First-principles data

According to r2SCAN meta-GGA, the (100) surface of NbAsP in C2/m, monoclinic (t_film = 4.0 Å) has a theoretical VBM–CBM gap of 0.00 eV.
According to PBE+D3(BJ), neutral Va_Sn (site 3 of 3) in Sn3ZnO4 in P-1, triclinic (32 atoms per supercell) has a mean outward relaxation of the nearest neighbours around the defect of 0.169 Å and a largest displacement magnitude among host-lattice atoms of 0.637 Å.
According to PBE+D3(BJ), a sheet of ordered In0.5Ga0.5Se in P63mc, hexagonal (number of layers: 3) has an energy of cleavage of 0.30 J m⁻².
As measured, Mo (Im-3m) has a mean surface energy of 1.96 J/m² (solid at melting point). According to PW91, the (110) surface of Mo (t_film = 15.6 Å) (remark: doubtful: it includes the strain energy of another functional's geometry) has a surface energy σ of 2.84 J m⁻².
When undoped Si (4H, P63/mmc) is measured, the optical gap is 1.2 eV (single crystal). At the DFT (PBEsol) level, P_Si in hexagonal diamond Si in P63/mmc, hexagonal (doped at 1 in 36, biaxially strained by -1.5% in the (0001) plane) shows a theoretical widest DOS gap near the Fermi level EF of 0.220 eV and a theoretical energy separation between the highest filled and lowest empty states of 0.000 eV.
At the MACE-MPA-0 (machine-learned potential) level, Cu_Fe (site 3 of 3) in Fe7Ru in P-6m2, hexagonal (1 out of 21) shows a substitution energy of 0.05 eV.
According to RPBE, CSi3 in P3m1 has a theoretical VBM–CBM gap of 0.00 eV.
At the DFT (PBE) level, the (100) surface of BaCuSbF in P4/nmm (6.8 Å film) shows a mean distance to the closest neighbouring atom of 2.560 Å, a distance between the top and bottom atomic planes of the slab of 5.110 Å and a shortest nearest-neighbor distance of 2.499 Å.
At the HSE06@PBE level, Ba3SrSi4N8 in Cm, monoclinic shows a theoretical VBM–CBM gap of 4.19 eV.
In the lab, BN (hexagonal monolayer, P63/mmc) shows an optical gap of 6.1 eV (monolayer, film, 10 K, deep-UV reflectance). At the HSE06 hybrid DFT level, a sheet of BN in Fmm2, orthorhombic (number of layers: 4) shows a theoretical VBM–CBM gap of 5.00 eV.
According to DFT (PBEsol), the (100) surface of Cd2ZnS2Se in I-4m2 (4.1 Å film) has a VBM depth below vacuum of 5.64 eV.
When bulk HgSe (F-43m) is measured, the band gap is 0.0 eV (zero-gap material). According to HSE06@PBE, the (10-10) surface of cinnabar-type HgSe (t_film = 13.5 Å) has a theoretical lowest direct bandgap of 1.786 eV.
According to SevenNet-l3i5 (machine-learned potential), ordered Sn0.3125Ge0.6875 in Pm, monoclinic has a heat of formation of 0.04 eV atom⁻¹.
According to PET-OMAD-S (machine-learned potential), the (100) surface of InGa2N3 in Cmc21, orthorhombic (t_film = 5.0 Å) has a surface energy σ of 1.75 J m⁻².
Experiment gives bulk MgO (rock salt, Fm-3m) a band gap of 7.7 eV. According to HSE06@PBE, the (110) surface of MgO in F-43m (4.9 Å film) has a theoretical lowest direct bandgap of 4.351 eV.
According to DFT (PBE), the (001) surface of Fe3Ni4 in C2/m, monoclinic (t_film = 11.6 Å) has a surface energy σ of 2.11 J m⁻².
At the DFT (PBEsol) level, the (11-20) surface of AgBiS2 in R-3m, rhombohedral (t_film = 4.0 Å) shows a mean distance to the closest neighbouring atom of 2.415 Å, a distance between the top and bottom atomic planes of the slab of 2.043 Å and a shortest nearest-neighbor distance of 2.376 Å.
Experiment gives SiC (F-43m) a longitudinal speed of sound of 11.2 km/s (cubic) and a Debye temperature of 1200 K (3C, quoted as acoustic-phonon Debye temperature, approximate). Experiment gives SiC (phase not stated) a transverse speed of sound of 7.2 km/s (ceramic, armour-grade tile, density 3.155 g/cm3, ultrasonic). At the DFT (PBE) level, 3C-SiC in F-43m, cubic shows a polycrystalline longitudinal sound velocity of 12.13 km s⁻¹, a speed of sound (shear waves, polycrystal) of 7.756 km s⁻¹ and a Debye temperature from elastic wave velocities of 1160 K.
At the DFT (PBEsol) level, cubic SrZrO3 in Pm-3m shows a direction-averaged optical dielectric constant of 4.638, a mean long-wavelength refractive index of 2.154 and a ne − no of 0.000.
At the DFT-LDA level, the (0001) surface of Mn3Ga in P63/mmc, hexagonal (t_film = 4.0 Å) shows a magnetization M of 0.19 Bohr magnetons per atom.
At the DFT-LDA level, the (111) surface of Ni (t_film = 4.0 Å) shows a mean density of states in a window of roughly ±0.2 eV centred on EF of 1.931 states/eV per atom, a spin polarisation near the Fermi level of -81.86 % and a max. atomic spin moment ms of 0.748 μB.
At the r2SCAN meta-GGA level, ordered CuHf0.5Zr1.5 in Cm, monoclinic (remark: doubtful: it includes the strain energy of another functional's geometry) shows a heat of formation of -0.08 eV atom⁻¹.
At the DFT (PBE) level, the (100) surface of ZrTiGe2Si2 in C2, monoclinic (t_film = 8.7 Å) shows a mean density of states in a window of roughly ±0.2 eV centred on EF of 0.460 states/eV per atom.
At the HSE06@PBE level, the (111) surface of Cs2TeCl6 in Fm-3m, cubic (t_film = 17.4 Å) shows an electron affinity (EA) of 3.19 eV.
According to DFT (PBE), TaRu in R-3m has a mean density of states in a window of roughly ±0.2 eV centred on EF of 1.185 states/eV per atom and a mean Fermi velocity ⟨vF⟩ of 4.271 10⁵ m/s.
In the lab, CsYZnTe3 (Cmcm) shows a volume of 35.46 Å³/atom (153 K, diffraction). At the DFT (PBE) level, CsYZnTe3 in Cmcm, orthorhombic shows a volume per atom of 37.6 Å3/atom.
According to DFT (PBE), the (11-20) surface of SrSi2 in R-3m (7.8 Å film) has a mean density of states in a window of roughly ±0.2 eV centred on EF of 0.463 states/eV per atom.
At the PET-MAD-S 1.6 (machine-learned potential) level, the (110) surface of CuSn4 in Ccce (5.6 Å film) (remark: doubtful) shows a surface energy σ of 0.40 J m⁻².
At the DFT (PBE) level, the (010) surface of CuInSeS in Cc, monoclinic (t_film = 4.0 Å) shows a VBM depth below vacuum of 5.32 eV.
According to DFT (PBE), SrLaBi in I4/mmm has a volume per atom of 37.0 Å3/atom.
According to GLLB-SC, CdZn5S4Te2 in Cm, monoclinic has a theoretical VBM–CBM gap of 1.56 eV.
According to PET-OMAD-S (machine-learned potential), the (11-20) surface of PdTeSe in P3m1, trigonal (t_film = 5.9 Å) has a surface energy σ of 0.68 J m⁻².